| Compound | Symmetry | System | Functional | Result | expt. |
|---|---|---|---|---|---|
| LuInN2 | #141 | - | DFT-PBEsol | Hill shear modulus 108.9 GPa; Young's modulus (Voigt–Reuss–Hill average) 271.6 GPa; elastic constant C11 301.7 GPa; elastic constant C12 95.66 GPa; elastic constant C13 126.1 GPa | - |
| W3Te | #223 | in the unit cell of Nb3Te | MS-PBEl | computed band gap 0.00 eV | - |
| VPt | #123 | (001) in-plane biaxial strain of -1% | WC | volume 13.7 Å³/atom | unstrained VPt (P4/mmm): volume 14.08 Å³/atom (diffraction) |
| Ca2SiGeO6 | #225 | - | TM | volume 9.9 Å³/atom | - |
| RbAuO2 | #63 | - | DFT-HSE06 | volumetric mass density 5.898 g/cm^3; average distance from each atom to its closest neighbor 2.201 Å; cell length a 4.805 Å; cell parameter along the b axis 12.29 Å; unit-cell edge length c 5.997 Å; mean interatomic distance between gold and its 4 nearest neighbouring atoms 1.994 Å | density 6.2 g/cm³ (KCuO2 type, X-ray diffraction), a = 4.56, b = 12.3, c = 5.96 Å (diffraction, on the paper's own axes) |
| Rb5NaC2O6F2 | #6 | - | HISS+SOC | conduction-band effective mass 0.62 mₑ | - |
| HfGe5N8 | #216 | - | DFT-r2SCAN | heat of formation -0.25 eV per atom | - |
| delafossite CuGaO2 | R-3m | - | DFT-HSE06 | computed direct band gap 3.826 eV | CuGaO2 (Pna21): band gap 1.47 eV (powder, diffuse reflectance absorption edge) |
| AlPS2TeSe | #1 | - | DFT (LDA) | volume 24.2 Å³/atom | - |
| MoP2 | #36 | - | r2SCAN-L | density of states N(E) averaged over approximately EF ± 0.2 eV 0.179 states/eV per atom | - |
| La2NbAsO8 | #119 | (100) in-plane biaxial strain of +2% | MACE-MPA-0 (machine-learned potential) | volume 16.7 Å³/atom | - |
| MgHg3Se4 | #215 | - | TM | volume 28.4 Å³/atom | - |
| Cs2SrMnI2Br4 | #139 | - | r2SCAN+rVV10 | heat of formation -2.01 eV per atom | - |
| Sr2SiF8 | #12 | - | DFT-HSE06 | cell length a 9.712 Å; cell parameter along the b axis 7.406 Å; unit-cell edge length c 4.659 Å; volumetric mass density 3.737 g/cm^3; average distance from each atom to its closest neighbor 1.942 Å; angle between the a and c axes of the conventional cell 109.6 ° | - |
| VRh | #221 | - | PBEsol+DMFT | maximum dynamically screened moment of a d shell in the paramagnetic state 1.153 Bohr magnetons; maximum equal-time d-shell moment 2.159 Bohr magnetons; effective mass enhancement 1.909 | - |
| Mg2Cd2ZnTe5 | #160 | - | DFT-HSE06 | cell length a 4.555 Å; unit-cell edge length c 55.83 Å; volumetric mass density 4.852 g/cm^3; average distance from each atom to its closest neighbor 2.766 Å | - |